{"compound": "hexagonal silicon diselenide (SiSe2)", "space_group": "P6_3/mmc, No. 194", "lab value": "SiSe2 (Ibam): formation enthalpy = -180 kJ/mol (298 K, thermochemical tables)", "method": "rev-vdW-DF2", "ΔHf [eV atom⁻¹]": 0.04}
{"compound": "rhombohedral GaFeO3 (gallium iron oxide)", "space_group": "R-3, No. 148", "system": "-3% [1-100] uniaxial strain", "lab value": "unstrained GaFeO3 (Pna21): band gap = 2.3 eV (approximate value)", "method": "DFT (PBEsol)", "remark": "doubtful", "computed bandgap [eV]": 0.59}
{"compound": "monoclinic ordered Ga0.75Al0.25As", "space_group": "Cm, No. 8", "system": "-1% biaxial strain parallel to (001)", "lab value": "Ga0.75Al0.25As (alloy, F-43m): band gap = 1.81 eV (film, 300 K, direct, reflectivity)", "method": "DFT (PBEsol)", "computed lowest direct bandgap [eV]": 0.711}
{"compound": "MoReS2Se2", "system": "2D sheet, in-plane εxx = εyy = +1.6%", "method": "DFT (PBEsol)", "work function Φ [eV]": 4.34}
{"compound": "MgHgI4", "space_group": "P-4m2", "system": "+1.5% biaxial strain in the (001) plane", "method": "PBE+D3(BJ)", "remark": "without LO-TO splitting", "highest-frequency Γ mode without LO–TO splitting [cm⁻¹]": 291}
{"compound": "SnSiO4", "space_group": "Pc", "method": "GW (G0W0 from PBEsol)", "computed bandgap [eV]": 5.15}
{"compound": "monoclinic La4Y2O9 (lanthanum yttrium oxide)", "space_group": "C2/m, No. 12", "system": "+3% biaxial (001) strain at constant perpendicular cell length", "method": "LAK", "computed bandgap [eV]": 4.27}
{"compound": "AuInTe2 (gold indium telluride)", "system": "2D sheet", "method": "DFT (PBE)", "avg. NN distance rNN [angstrom]": 2.775, "thickness between the outermost atoms [angstrom]": 4.048, "lattice parameter along the a axis [angstrom]": 4.625, "avg. 1NN shell distance (Te site) [angstrom]": 2.801}